According to HSE03, ordered InGa0.5Al0.5O3 [No. 146] ((10-10) in-plane biaxial strain of +4.5%, no out-of-plane cell relaxation) has a theoretical band gap of 2.78 eV.

According to PBEsol, zirconium dioxide [No. 137] (uniaxially strained by +2% along [110]) has an energy relative to the unstrained cell of 5.545 meV/atom and a uniaxial stress, positive in tension of 8.300 GPa.

According to RPBE, platinum [No. 229] has a theoretical band gap of 0.00 eV. When Pt (phase not stated) is measured, the band gap is 0 eV (a metal, no gap).

At the PET-OMat-S+D3(BJ) (machine-learned potential) level, zincblende hafnium carbide (uniaxially strained by +3% along [001]) shows an energy relative to the unstrained cell of 3.672 meV/atom and a uniaxial stress, positive in tension of 2.808 GPa.

At the PET-MAD-S 1.6 (machine-learned potential) level, cadmium germanium arsenide [No. 39] (biaxially strained by +0.8% in the (100) plane) shows a volume of 25.7 Å³ per atom.

At the PET-OMat-S (machine-learned potential) level, SnSi5C6 [No. 156] shows a volume of 11.4 Å³ per atom.

According to LDA, cadmium chloride [No. 166] (uniaxially strained by +1.5% along [1-100]) (remark: without LO-TO splitting) has a top optical phonon of 237 cm⁻¹.

According to WC, Nb3AsP2 [No. 5] has a theoretical band gap of 0.00 eV.

At the r2SCAN level, ordered Hf0.5Ti0.5WO4 [No. 47] shows a density of states within about 0.4 eV of the Fermi level of 0.573 states/eV per atom.

At the PBE level, iron trigallide [No. 136] (biaxially strained by +3% in the (001) plane) shows a volume of 16.6 Å³ per atom. Measurements on unstrained FeGa3 (P42/mnm) find a volume of 16.12 Å³/atom (diffraction).

At the SevenNet-l3i5 (machine-learned potential) level, ordered Sn0.5Ge0.5S1.5Se0.5 [No. 1] (remark: without LO-TO splitting) shows a top optical phonon of 359 cm⁻¹.

At the PBE level, TaSbO5 [I4mm] shows a mean electron mass of 0.94 electron masses.

According to revTPSS, Mn5Co4Ni [No. 123] has a density of states within about 0.2 eV of the Fermi level of 0.727 states/eV per atom, a spin polarisation near the Fermi level of 70.04 % and a largest spin moment on one atom of 3.208 μB.

At the WC level, Zr3Ge3N8 [No. 146] ((0001) in-plane biaxial strain of +2.4%, no out-of-plane cell relaxation) shows a theoretical band gap of 0.83 eV.

At the EAM (force field) level, Zr2FeAu3 [R-3m] shows an elastic constant C44 of 35.45 GPa, a Poisson's ratio (Hill average) of 0.388, a longitudinal speed of sound in a polycrystal of 4.224 km/s, a transverse speed of sound in a polycrystal of 1.810 km/s and an elastic Debye temperature of 231.9 K.

At the PBEsol level, ordered CsGeCl1.5I1.5 [No. 115] shows a mean electron mass of 0.12 electron masses.

At the PET-OMAD-S (machine-learned potential) level, B1 indium nitride (cell parameters taken from ScN) shows a bulk modulus of 299 GPa. In the lab, InN (rock-salt, Fm-3m) shows a bulk modulus of 163 GPa (high-pressure phase, zero-pressure value, energy-dispersive XRD).

According to LDA, hexagonal close-packed nickel (+1.6% strain along [1-100], no Poisson relaxation) has a density of states within about 0.2 eV of the Fermi level of 2.025 states/eV per atom, a spin polarisation near the Fermi level of -83.36 %, a largest spin moment on one atom of 0.681 μB, an energy relative to the unstrained cell of 3.394 meV/atom and a uniaxial stress, positive in tension of 6.166 GPa. Measurements on unstrained Ni (Fm-3m) find an ordered moment of 0.62 μB (for Ni, neutron scattering).

At the LDA level, WMoS2Se2 [P-6m2] (+3% biaxial strain in the (0001) plane, other dimensions held) (remark: doubtful: the gap is so narrow that the bands may be crossed or inverted) shows a theoretical band gap of 0.08 eV. In experiments on WMoS2Se2 (alloy, P63/mmc), the optical gap is 1.74 eV (nanostructure, UV-Vis absorbance).

According to WC, Zn2HgSeTe2 [I-4m2] has an energy of formation of -0.37 eV per atom.

According to SevenNet-0 (machine-learned potential), Co2NiSn6 [P-3m1] has an elastic constant C44 of 24.56 GPa.

At the PET-OMat-S (machine-learned potential) level, PbFCl-type neodymium oxychloride (uniaxially strained by +1% along [100]) shows a volume of 18.9 Å³ per atom. Measurements on unstrained NdOCl (P4/nmm) find a volume of 18.25 Å³/atom (diffraction).

According to r2SCAN, an isolated sheet of SnCdSe2 (uniaxial strain εxx = +3%, x ∥ shortest lattice vector) has a hole mass (harmonic mean over directions) of 0.693 m_e, an energy relative to the unstrained cell of 3.901 meV/atom and a uniaxial stress, positive in tension of 0.779 N/m.

According to GFN1-xTB (tight binding), ordered Hf0.25Ti0.75O2 [No. 8] (P = 20 GPa) (remark: doubtful) has a mean electron mass of 1.57 electron masses.